{"compound": "trigonal Mg₃Sb₂ (magnesium antimonide)", "space_group": "No. 164", "system": "same cell size and shape as Mg₃Bi₂", "method": "r2SCANh", "calculated Eg [eV]": 0.88, "measured": "unstrained Mg3Sb2 (P-3m1): band gap 0.8 eV"}
{"compound": "hexagonal CuBe₄P₃ (copper beryllium phosphide)", "space_group": "No. 187", "system": "under 1 GPa pressure", "method": "revTPSS", "DOS within ~0.2 eV of EF [states/eV per atom]": 0.360}
{"compound": "monoclinic NaVO₂ (sodium vanadium oxide)", "space_group": "No. 12", "system": "+0.8% equibiaxial strain in (100)", "method": "r2SCAN+rVV10", "mean atomic volume [Å3/atom]": 10.3}
{"compound": "tetragonal Cu₂FCl", "space_group": "No. 123", "method": "DFT-LDA", "mean atomic volume [Å3/atom]": 12.8}
{"compound": "Pb5S2Se3", "space_group": "C2/m", "method": "GGA-PBEsol", "remark": "doubtful", "orientationally averaged effective hole mass (harmonic average) [m_0]": 0.115}
{"compound": "orthorhombic CuGe₃Te₄", "space_group": "No. 65", "system": "ε_[001] = -0.8%, uniaxial", "method": "GGA-PBE", "DOS within ~0.2 eV of EF [states/eV per atom]": 0.420, "strain energy [meV/atom]": 0.434, "uniaxial tensile stress (negative in compression) [GPa]": -0.554}
{"compound": "trigonal ordered Ge₀.₇₅Si₀.₂₅", "space_group": "No. 156", "system": "-0.75% equibiaxial strain in (0001)", "method": "r2SCAN meta-GGA", "lowest zone-centre optic mode frequency (negative when imaginary) [cm⁻¹]": 52.52}
{"compound": "rhombohedral AlIn₄P₃As₂", "space_group": "No. 160", "method": "GGA-PBEsol", "mean atomic volume [Å3/atom]": 25.4}
{"compound": "rhombohedral ordered NiGe₀.₂₅Si₀.₇₅", "space_group": "No. 146", "system": "ε_[1-100] = +2.4%, uniaxial", "method": "MACE-MPA-0 (machine-learned potential)", "strain energy [meV/atom]": 3.146, "uniaxial tensile stress (negative in compression) [GPa]": 3.458}
{"compound": "trigonal Cd₃SSeTe", "space_group": "No. 156", "method": "PET-OMat-S (machine-learned potential)", "elastic constant C44 [GPa]": 12.21, "ν_VRH": 0.346, "longitudinal sound speed in the polycrystalline material [km s⁻¹]": 3.446, "transverse elastic wave velocity in the polycrystal [km s⁻¹]": 1.671, "Debye temperature (elastic) [K]": 178.6}
{"compound": "TiGe2", "space_group": "I4/mmm", "method": "r2SCAN meta-GGA", "mean atomic volume [Å3/atom]": 16.1, "measured": "TiGe2 (Fddd): volume 15.97 Å³/atom (diffraction)"}
{"compound": "tetragonal BaSrHf₂O₆ (barium strontium hafnium oxide)", "space_group": "No. 123", "system": "+1.5% equibiaxial strain in (001)", "method": "PET-OMAD-S (machine-learned potential)", "strain energy [meV/atom]": 7.118, "avg. in-plane stress (+ = tension) [GPa]": 5.268}
{"compound": "cubic Sb₂CuSn", "space_group": "No. 225", "method": "GGA-PBE", "remark": "without LO-TO splitting", "highest Γ-point phonon frequency [cm⁻¹]": 98}
{"compound": "WTeSe", "system": "free-standing 2D crystal, same cell size and shape as WTeS", "method": "HSE06 hybrid DFT", "electron affinity χ [eV]": 3.26}
{"compound": "Sr3ZnIrO6", "space_group": "R-3c", "method": "GGA-PBE", "net magnetic moment μ [μ_B/atom]": 0.09}
{"compound": "hexagonal MoN (molybdenum mononitride)", "space_group": "No. 194", "system": "-1% equibiaxial strain in (0001)", "method": "revPBE", "mean atomic volume [Å3/atom]": 10.0, "measured": "unstrained MoN (P63mc): volume 10.01 Å³/atom (diffraction)"}
{"compound": "tetragonal Cu-Ag-Sn compound Cu₃Ag₃Sn₂", "space_group": "No. 99", "system": "-1.5% equibiaxial strain in (001)", "method": "r2SCAN+D3(BJ)-ATM", "DOS within ~0.2 eV of EF [states/eV per atom]": 0.269}
{"compound": "orthorhombic ordered Cd₀.₂₅Zn₀.₇₅", "space_group": "No. 25", "system": "ε_[010] = -0.8%, uniaxial", "method": "GGA-PBE", "DOS within ~0.2 eV of EF [states/eV per atom]": 0.267, "average vF [10⁵ m/s]": 11.03, "strain energy [meV/atom]": 0.270, "uniaxial tensile stress (negative in compression) [GPa]": -0.711}
{"compound": "tetragonal InTlClBr", "space_group": "No. 99", "method": "GGA-PBEsol", "remark": "doubtful", "orientationally averaged effective hole mass (harmonic average) [m_0]": 0.256}
{"compound": "rhombohedral Cd₂BiBr (cadmium bismuth bromide)", "space_group": "No. 166", "system": "under 2 GPa pressure", "method": "DFT-LDA", "mean atomic volume [Å3/atom]": 26.2}
{"compound": "monoclinic Pt-Cu compound Pt₇Cu₃", "space_group": "No. 5", "method": "GGA-PBE", "E_form [eV/atom]": -0.05}
{"compound": "hexagonal ReWS₂Te₂", "space_group": "No. 187", "method": "MS2", "calculated Eg [eV]": 0.00}
{"compound": "monoclinic Sb₂GaP₂As", "space_group": "No. 8", "method": "GGA-PBE", "mean atomic volume [Å3/atom]": 29.3}
{"compound": "α-quartz germanium dioxide", "space_group": "No. 154", "method": "GGA-PBEsol", "me* [m_0]": 0.42}